{"compound": "CaPt3Ga4", "space_group": "P4/mmm", "system": "on the lattice of SrPt3Ga4", "method": "PBEsol", "phonon-limited basal-plane resistivity at 300 K [uOhm cm]": 17.39, "ρ_ph(300 K) along c [uOhm cm]": 28.46, "electron-phonon coupling parameter": 0.610, "electron mean free path at 300 K [nm]": 6.161}
{"compound": "TiNb2RuN4", "space_group": "P-3m1", "system": "with the lattice vectors of TiMo2RuN4", "method": "PBEsol", "phonon-limited basal-plane resistivity at 300 K [uOhm cm]": 59.82, "ρ_ph(300 K) along c [uOhm cm]": 171.1, "electron-phonon coupling parameter": 1.158, "electron mean free path at 300 K [nm]": 2.012}
{"compound": "Hf3ZrAl2", "space_group": "P-3m1", "system": "on the lattice of Hf3NbAl2", "method": "r²SCAN", "phonon-limited basal-plane resistivity at 300 K [uOhm cm]": 54.70, "ρ_ph(300 K) along c [uOhm cm]": 33.03, "electron-phonon coupling parameter": 0.648, "electron mean free path at 300 K [nm]": 2.913}
{"compound": "VMo3Ga2C2", "space_group": "P3m1", "method": "r²SCAN", "phonon-limited basal-plane resistivity at 300 K [uOhm cm]": 28.86, "ρ_ph(300 K) along c [uOhm cm]": 171.2, "electron-phonon coupling parameter": 0.895, "electron mean free path at 300 K [nm]": 2.923}
{"compound": "TaNi6Cd", "space_group": "P4/mmm", "method": "r²SCAN", "phonon-limited basal-plane resistivity at 300 K [uOhm cm]": 15.45, "ρ_ph(300 K) along c [uOhm cm]": 32.08, "electron-phonon coupling parameter": 0.134, "electron mean free path at 300 K [nm]": 12.18}
{"compound": "AgNi2InSb", "space_group": "P3m1", "system": "with the lattice vectors of CoNi2InSb", "method": "PBEsol", "phonon-limited basal-plane resistivity at 300 K [uOhm cm]": 5.938, "ρ_ph(300 K) along c [uOhm cm]": 16.60, "electron-phonon coupling parameter": 0.172, "electron mean free path at 300 K [nm]": 16.87}
{"compound": "ZrTiRuN3", "space_group": "P312", "method": "PBEsol", "remark": "doubtful", "phonon-limited basal-plane resistivity at 300 K [uOhm cm]": 135.0, "ρ_ph(300 K) along c [uOhm cm]": 152.5, "electron-phonon coupling parameter": 1.379, "electron mean free path at 300 K [nm]": 1.284}
{"compound": "Zr2AlC", "space_group": "P63/mmc", "system": "with the lattice vectors of Ti2AlC", "method": "PBEsol", "phonon-limited basal-plane resistivity at 300 K [uOhm cm]": 39.56, "ρ_ph(300 K) along c [uOhm cm]": 74.42, "electron-phonon coupling parameter": 0.977, "electron mean free path at 300 K [nm]": 2.821}
{"compound": "ScZn3", "space_group": "P63/mmc", "method": "PBEsol", "phonon-limited basal-plane resistivity at 300 K [uOhm cm]": 23.99, "ρ_ph(300 K) along c [uOhm cm]": 19.26, "electron-phonon coupling parameter": 0.379, "electron mean free path at 300 K [nm]": 6.270}
{"compound": "YTa2Ge2", "space_group": "I4/mmm", "method": "r²SCAN", "phonon-limited basal-plane resistivity at 300 K [uOhm cm]": 9.764, "ρ_ph(300 K) along c [uOhm cm]": 37.20, "electron-phonon coupling parameter": 0.194, "electron mean free path at 300 K [nm]": 16.35}
{"compound": "Ca2MgAl3", "space_group": "R-3m", "method": "r²SCAN", "phonon-limited basal-plane resistivity at 300 K [uOhm cm]": 11.14, "ρ_ph(300 K) along c [uOhm cm]": 17.23, "electron-phonon coupling parameter": 0.382, "electron mean free path at 300 K [nm]": 9.652}
{"compound": "VRu", "space_group": "P4/nmm", "method": "PBEsol", "phonon-limited basal-plane resistivity at 300 K [uOhm cm]": 24.97, "ρ_ph(300 K) along c [uOhm cm]": 45.03, "electron-phonon coupling parameter": 0.919, "electron mean free path at 300 K [nm]": 3.522}
{"compound": "Mg4LaAl3", "space_group": "P4/mmm", "method": "r²SCAN", "phonon-limited basal-plane resistivity at 300 K [uOhm cm]": 11.30, "ρ_ph(300 K) along c [uOhm cm]": 24.43, "electron-phonon coupling parameter": 0.238, "electron mean free path at 300 K [nm]": 15.49}
{"compound": "Cu3Ge", "space_group": "P4/mmm", "system": "with the lattice vectors of Pd3Ge", "method": "r²SCAN", "phonon-limited basal-plane resistivity at 300 K [uOhm cm]": 18.88, "ρ_ph(300 K) along c [uOhm cm]": 19.47, "electron-phonon coupling parameter": 0.926, "electron mean free path at 300 K [nm]": 4.366}
{"compound": "rhombohedral perovskite LaCuO3", "system": "-1.2% axial strain in the [0001] direction", "method": "PBEsol", "phonon-limited basal-plane resistivity at 300 K [uOhm cm]": 26.36, "ρ_ph(300 K) along c [uOhm cm]": 24.59, "electron-phonon coupling parameter": 0.349, "electron mean free path at 300 K [nm]": 7.277}
{"compound": "WPtNi2", "space_group": "I-4m2", "method": "r²SCAN", "phonon-limited basal-plane resistivity at 300 K [uOhm cm]": 19.09, "ρ_ph(300 K) along c [uOhm cm]": 59.13, "electron-phonon coupling parameter": 0.405, "electron mean free path at 300 K [nm]": 5.635}
{"compound": "Nb4RuAlN2", "space_group": "P-6m2", "method": "r²SCAN", "phonon-limited basal-plane resistivity at 300 K [uOhm cm]": 66.49, "ρ_ph(300 K) along c [uOhm cm]": 221.2, "electron-phonon coupling parameter": 1.015, "electron mean free path at 300 K [nm]": 2.074}
{"compound": "Ti4PN2S", "space_group": "P-6m2", "method": "r²SCAN", "phonon-limited basal-plane resistivity at 300 K [uOhm cm]": 23.23, "ρ_ph(300 K) along c [uOhm cm]": 26.18, "electron-phonon coupling parameter": 0.361, "electron mean free path at 300 K [nm]": 6.385}
{"compound": "Nb2P3", "space_group": "P-6m2", "method": "r²SCAN", "phonon-limited basal-plane resistivity at 300 K [uOhm cm]": 96.27, "ρ_ph(300 K) along c [uOhm cm]": 173.2, "electron-phonon coupling parameter": 0.868, "electron mean free path at 300 K [nm]": 1.960}
{"compound": "W3NbC4", "space_group": "P-6m2", "method": "r²SCAN", "phonon-limited basal-plane resistivity at 300 K [uOhm cm]": 19.71, "ρ_ph(300 K) along c [uOhm cm]": 72.05, "electron-phonon coupling parameter": 0.349, "electron mean free path at 300 K [nm]": 7.685}
{"compound": "Si2CGe", "space_group": "P3m1", "system": "(0001) biaxial strain, ε = +2.4%", "method": "PBEsol", "phonon-limited basal-plane resistivity at 300 K [uOhm cm]": 68.05, "ρ_ph(300 K) along c [uOhm cm]": 197.3, "electron-phonon coupling parameter": 0.767, "electron mean free path at 300 K [nm]": 3.517}
{"compound": "SrAgAl6", "space_group": "P4/mmm", "method": "r²SCAN", "phonon-limited basal-plane resistivity at 300 K [uOhm cm]": 15.30, "ρ_ph(300 K) along c [uOhm cm]": 27.26, "electron-phonon coupling parameter": 0.366, "electron mean free path at 300 K [nm]": 11.35}
{"compound": "MoTaNb2C2", "space_group": "P3m1", "method": "r²SCAN", "phonon-limited basal-plane resistivity at 300 K [uOhm cm]": 23.44, "ρ_ph(300 K) along c [uOhm cm]": 20.42, "electron-phonon coupling parameter": 0.355, "electron mean free path at 300 K [nm]": 8.303}
{"compound": "ZrNb3C2N2", "space_group": "P3m1", "method": "r²SCAN", "phonon-limited basal-plane resistivity at 300 K [uOhm cm]": 64.41, "ρ_ph(300 K) along c [uOhm cm]": 825.6, "electron-phonon coupling parameter": 1.121, "electron mean free path at 300 K [nm]": 1.742}
{"compound": "LaRuNiP2", "space_group": "I-4m2", "method": "r²SCAN", "phonon-limited basal-plane resistivity at 300 K [uOhm cm]": 119.1, "ρ_ph(300 K) along c [uOhm cm]": 217.1, "electron-phonon coupling parameter": 1.002, "electron mean free path at 300 K [nm]": 1.798}
{"compound": "NbAuIn2", "space_group": "P4/mmm", "method": "r²SCAN", "phonon-limited basal-plane resistivity at 300 K [uOhm cm]": 13.00, "ρ_ph(300 K) along c [uOhm cm]": 12.82, "electron-phonon coupling parameter": 0.178, "electron mean free path at 300 K [nm]": 18.90}
{"compound": "Pd5CdSe", "space_group": "P4/mmm", "system": "on the lattice of Pd5InSe", "method": "PBEsol", "phonon-limited basal-plane resistivity at 300 K [uOhm cm]": 24.73, "ρ_ph(300 K) along c [uOhm cm]": 17.75, "electron-phonon coupling parameter": 0.228, "electron mean free path at 300 K [nm]": 15.03}
{"compound": "rock-salt LaO", "system": "(001) biaxial strain, ε = +1.5%", "method": "PBEsol", "phonon-limited basal-plane resistivity at 300 K [uOhm cm]": 17.09, "ρ_ph(300 K) along c [uOhm cm]": 16.28, "electron-phonon coupling parameter": 0.606, "electron mean free path at 300 K [nm]": 5.553, "measured": "unstrained LaO (Fm-3m): electron–phonon coupling constant 0.68 (polycrystal, by McMillan's formula, McMillan equation); unstrained LaO (NaCl type, Fm-3m): resistivity 270 μΩ cm (300 K)"}
{"compound": "Na5Sn2", "space_group": "R-3m", "method": "r²SCAN", "phonon-limited basal-plane resistivity at 300 K [uOhm cm]": 27.82, "ρ_ph(300 K) along c [uOhm cm]": 48.23, "electron-phonon coupling parameter": 0.232, "electron mean free path at 300 K [nm]": 11.79}
{"compound": "RuRh3", "space_group": "P63/mmc", "method": "PBEsol", "phonon-limited basal-plane resistivity at 300 K [uOhm cm]": 14.01, "ρ_ph(300 K) along c [uOhm cm]": 9.304, "electron-phonon coupling parameter": 0.491, "electron mean free path at 300 K [nm]": 4.396}
{"compound": "Ti2Ru4NiAl3", "space_group": "P4mm", "method": "r²SCAN", "phonon-limited basal-plane resistivity at 300 K [uOhm cm]": 17.11, "ρ_ph(300 K) along c [uOhm cm]": 40.73, "electron-phonon coupling parameter": 0.265, "electron mean free path at 300 K [nm]": 9.129}
{"compound": "In3NPSb", "space_group": "P3m1", "method": "r²SCAN", "remark": "doubtful", "phonon-limited basal-plane resistivity at 300 K [uOhm cm]": 65.70, "ρ_ph(300 K) along c [uOhm cm]": 233.1, "electron-phonon coupling parameter": 0.326, "electron mean free path at 300 K [nm]": 8.514}